Computed values

## B11 ZrAg (space group P4/nmm, #129)
DFT (r2SCAN) results
volume per atom: 20.0 Å3/atom
experiment: volume = 19.85 Å³/atom (diffraction)

## AlB2-type ZrB2 (space group P6/mmm), -0.8% biaxial strain in the (11-20) plane
DFT (PBEsol) results
volume per atom: 9.9 Å3/atom
experiment: unstrained ZrB2 (P6/mmm): volume = 10.18 Å³/atom (diffraction)

## alpha-quartz SiO2 (space group P3121), +2% biaxial strain in the (0001) plane
BKS (force field) results
volume per atom: 13.2 Å3/atom
experiment: unstrained SiO2 (P3121): volume = 12.62 Å³/atom (diffraction)

## B2NP (space group P3m1, #156), biaxially strained by -1.5% in the (0001) plane
DFT (PBEsol) results
volume per atom: 8.5 Å3/atom

## AlBN2 (space group P-4m2), -1% biaxial strain in the (110) plane
DFT (PBEsol) results
volume per atom: 8.0 Å3/atom

## TiP-type ZrAs (space group P63/mmc), -1% biaxial strain in the (0001) plane
WC results
volume per atom: 19.7 Å3/atom
experiment: unstrained ZrAs (P63/mmc): volume = 20.16 Å³/atom (diffraction)

## dihafnium silicide (Hf2Si) (space group I4/mcm, #140)
DFT (r2SCAN) results
volume per atom: 18.5 Å3/atom

## B1 zinc oxide
rigid-ion Morse (force field) results
volume per atom: 9.1 Å3/atom
experiment: ZnO (P63mc): volume = 11.80 Å³/atom (diffraction)

## 3R-WS2 (space group R3m)
vdW-DF2 results
volume per atom: 20.1 Å3/atom
experiment: volume = 17.74 Å³/atom (diffraction)

## magnesium tin oxide (MgSnO2) (space group P-4m2, #115)
MACE-MPA-0 (machine-learned potential) results
volume per atom: 15.6 Å3/atom

## w-boron nitride (space group P6_3mc, #186), P = 3 GPa
PW91 results
volume per atom: 5.9 Å3/atom
experiment: BN (F-43m) at ambient pressure: volume = 5.91 Å³/atom (diffraction)

## CsCl-type HfRu
optB88-vdW results
volume per atom: 16.9 Å3/atom
experiment: volume = 16.77 Å³/atom (diffraction)

## 2H-silicon carbide, biaxially strained by +0.8% in the (11-20) plane
PBE+D4 results
volume per atom: 10.4 Å3/atom
experiment: unstrained SiC (P63mc): volume = 10.34 Å³/atom (diffraction)

## GaBPSb (space group P3m1, #156), P = 1.5 GPa
PET-OMAD-S (machine-learned potential) results
volume per atom: 18.6 Å3/atom

## strontium calcium oxide (SrCaO2) (space group P4/mmm, #123)
DFT (LDA) results
volume per atom: 14.9 Å3/atom

## C (space group R-3m)
GFN1-xTB (tight binding) results
volume per atom: 8.6 Å3/atom
experiment: C (Fd-3m): volume = 5.67 Å³/atom (303 K, diffraction)

## Al3PAs2 (space group P3m1, #156), biaxially strained by +1% in the (10-10) plane
PET-OMat-S+D3(BJ) (machine-learned potential) results
volume per atom: 22.2 Å3/atom

## hcp Zn (space group P63/mmc), at 5 GPa
DFT (LDA) results
volume per atom: 12.5 Å3/atom
experiment: Zn (P63/mmc) at ambient pressure: volume = 15.21 Å³/atom (diffraction)

## ScInN2 (space group P3m1)
revTPSS results
volume per atom: 15.2 Å3/atom

## aluminum antimonide (AlSb), P = 4 GPa
DFT (PBEsol) results
volume per atom: 27.5 Å3/atom
experiment: AlSb (F-43m) at ambient pressure: volume = 28.86 Å³/atom (diffraction)

## KLaS2 (space group R-3m), +1.5% biaxial strain in the (0001) plane
PBEsol+D3(BJ) results
volume per atom: 27.3 Å3/atom
experiment: unstrained KLaS2 (R-3m): volume = 28.79 Å³/atom (300 K, diffraction)

## Ca3SnN (space group Pm-3m)
DFT (r2SCAN) results
volume per atom: 23.3 Å3/atom

## rhombohedral ScCuO2, biaxially strained by +3% in the (10-10) plane
DFT (PBEsol) results
volume per atom: 13.1 Å3/atom
experiment: unstrained ScCuO2 (R-3m): volume = 12.75 Å³/atom (diffraction)

## SnGe (space group F-43m)
DFT (LDA) results
volume per atom: 27.2 Å3/atom

## molybdenum germanide (MoGe) (space group P-6m2, #187)
revPBE results
volume per atom: 16.4 Å3/atom

## cesium auride (CsAu) (space group Pm-3m, #221), biaxially strained by +1% in the (001) plane
rSCAN results
volume per atom: 39.8 Å3/atom
experiment: unstrained CsAu (Pm-3m): volume = 38.71 Å³/atom (diffraction)

## wurtzite zinc sulfide (space group P6_3mc, #186), P = 7.5 GPa
DFT (PBE) results
volume per atom: 18.4 Å3/atom
experiment: ZnS (P63mc) at ambient pressure: volume = 19.81 Å³/atom (diffraction)

## Sc2GaN3 (space group P-3m1)
DFT (PBE) results
volume per atom: 10.9 Å3/atom

## Ge3Si (space group P-4m2), -1.5% biaxial strain in the (001) plane
DFT (r2SCAN) results
volume per atom: 21.6 Å3/atom

## KMgCl3 (space group Pm-3m)
DFT (PBEsol) results
volume per atom: 24.1 Å3/atom

## nickeline (nickel arsenide) (space group P6_3/mmc, #194)
PET-OMat-S (machine-learned potential) results
volume per atom: 14.4 Å3/atom
experiment: volume = 14.07 Å³/atom (diffraction)

## Ru-Ir compound RuIr (space group P-6m2, #187)
PET-OMAD-S (machine-learned potential) results
volume per atom: 13.7 Å3/atom